DFT results

## AuK5Cl4 [C2/m, no. 12]
PET-OMat-S+D3(BJ) (machine-learned potential) results
volume: 32 Å³ per atom

## cubic ZnO2
WC results
volume: 10 Å³ per atom

## alpha-Ta2C [P-3m1, no. 164]
MS-PBEl results
volume: 14 Å³ per atom
experimental value: volume 13.77 Å³/atom (293 K, diffraction)

## Tl3PO4 [P63, no. 173]
DFT-r2SCAN results
volume: 20 Å³ per atom

## Ni2CuAl4 [Cm]
DFT-PBEsol results
volume: 13 Å³ per atom

## Ti2HfS6 [C2/m, no. 12]
r2SCAN+D3(BJ) results
volume: 20 Å³ per atom

## Bi2MgCa [P4/nmm, no. 129]
SevenNet-0 (machine-learned potential) results
volume: 30 Å³ per atom

## NiCaGe [P4/nmm, no. 129]
DFT-PBEsol results
volume: 19 Å³ per atom

## Al3Y9SO2 [P-3m1, no. 164]
vdW-DF2 results
volume: 24 Å³ per atom

## Mn2Al5Ga [Pnnm]
MACE-MPA-0 (machine-learned potential) results
volume: 16 Å³ per atom

## MnCs2I6 [Fm-3m, no. 225]
PET-OMat-S (machine-learned potential) results
volume: 45 Å³ per atom

## B19 PtTi [Pmma, no. 51]
PET-OMAD-S (machine-learned potential) results
volume: 15 Å³ per atom
experimental value: PtTi (Pm-3m): volume 16.26 Å³/atom (diffraction)

## La3Mg2C [P2/m, no. 10]
DFT-r2SCAN results
volume: 28 Å³ per atom

## Ir2Ti [Pnma, no. 62]
DFT-HSE06 results
volume: 14 Å³ per atom

## Ag2SrS2 [I4/mmm, no. 139]
PET-MAD-S 1.6+D3(BJ) (machine-learned potential) results
volume: 21 Å³ per atom

## CoO8Cl2 [R-3, no. 148]
r2SCAN+rVV10 results
volume: 13 Å³ per atom

## Mn4GeS8 [F-43m, no. 216]
SevenNet-0 (machine-learned potential) results
volume: 18 Å³ per atom

## ZnPS3 [P-1, no. 2]
r2SCAN+D3(BJ) results
volume: 21 Å³ per atom

## ordered Zr0.8Ti0.2In [P4/mmm, no. 123]
DFT-r2SCAN results
volume: 21 Å³ per atom

## ordered In0.5Ga0.5Se [Pmm2, no. 25]
HSE06+D3 results
volume: 28 Å³ per atom

## CsI2F [P4/mmm, no. 123]
DFT-HSE06 results
volume: 40 Å³ per atom

## Cd2RaAs2 [P-3m1, no. 164]
DFT-r2SCAN results
volume: 29 Å³ per atom

## Zn4KP3 [R-3m, no. 166]
DFT-r2SCAN results
volume: 20 Å³ per atom
experimental value: volume 20.19 Å³/atom (200 K, diffraction)

## AlFe2 [I4/mmm, no. 139]
MEAM (force field) results
volume: 12 Å³ per atom

## ordered In0.5Al0.25Ga0.25S0.25Se0.75 [Pm, no. 6]
HSE06+D3(BJ) results
volume: 25 Å³ per atom

## In5BAs6 [Pm, no. 6]
PET-OMAD-S (machine-learned potential) results
volume: 25 Å³ per atom

## TiRb2Br4I2 [C2/m, no. 12]
PET-OMAD-S (machine-learned potential) results
volume: 34 Å³ per atom

## Ag4Hg2Sn2SOTe6 [Cm]
DFT-r2SCAN results
volume: 31 Å³ per atom

## Mo4Cr9 [R-3m]
PET-OMat-S (machine-learned potential) results
volume: 13 Å³ per atom

## TaTiSi [I4/mmm, no. 139]
PET-OMAD-S (machine-learned potential) results
volume: 16 Å³ per atom

## NbS2H [R3m, no. 160]
DFT (LDA) results
volume: 14 Å³ per atom

## Ni2LaSbN [Cmcm, no. 63]
DFT-r2SCAN results
volume: 16 Å³ per atom